La3ThW6O24 in P1 by HSE06 => formation energy -2.68 eV per atom
andalusite (Al2SiO5) by HSE06 => formation energy -3.07 eV per atom; vs expt.: formation enthalpy = -2591.9 kJ/mol, or -3.3579 eV/atom (andalusite, 298 K, adjusted within uncertainties for consistency among polymorphs, calorimetry and phase equilibria)
FeAl in R-3m by r²SCAN => formation energy -0.23 eV per atom; vs expt.: FeAl (Pm-3m): formation enthalpy = -0.26 eV/atom (thermochemical measurement)
TaSbO5 in C2 by HSE06 => formation energy -2.10 eV per atom
Ti2Sn in P63/mmc by r²SCAN => formation energy -0.37 eV per atom
K2Li4O3 in I4/mmm by optB86b-vdW => formation energy -1.68 eV per atom
Ca4Nb2O9 in P-3c1, no spin by r²SCAN => formation energy -3.23 eV per atom
Ca2TeO5 in Pnma by r²SCAN => formation energy -2.30 eV per atom
Lu2Sc2O4(OH)2Se in R3m by vdW-DF-cx => formation energy -2.82 eV per atom
AgAuSe in C2/m by r²SCAN => formation energy -0.12 eV per atom
In4SbAsP2 in Pc by r²SCAN+rVV10 => formation energy -0.29 eV per atom
RhTiCl6 in C2 by r²SCAN+U => formation energy -1.37 eV per atom
Ti9In3O2 in C2/m by r²SCAN => formation energy -0.97 eV per atom
LiBaTeF in P4/nmm by r²SCAN+rVV10 => formation energy -2.61 eV per atom
Zn4Mn3Ti3O16 in R32 by HSE06 => formation energy -2.17 eV per atom
Na4Fe3Ge3O12Cl in P-43n by r²SCAN+U+rVV10 => formation energy -1.86 eV per atom
BiMg15ScSi7O32 in Cm by r²SCAN0 => formation energy -2.99 eV per atom
Na3Sr24Ca46P47 in P31m by LAK => formation energy -1.26 eV per atom
Bi2HgO4 in C2/m by r²SCAN+rVV10 => formation energy -1.04 eV per atom
Cu3TaTe4 in P-43m by r²SCAN => formation energy -0.33 eV per atom
CuAl2SnSiAs5 in Cm by r²SCAN => formation energy -0.28 eV per atom
Ba2InZrO5F in P4mm by HSE06 => formation energy -2.94 eV per atom
BaMg2Ga2N4 in P4/m by r²SCANh => formation energy -0.80 eV per atom
(H3O)2(N2O5)(NO3)2 in C2 by r²SCAN+rVV10 => formation energy -0.56 eV per atom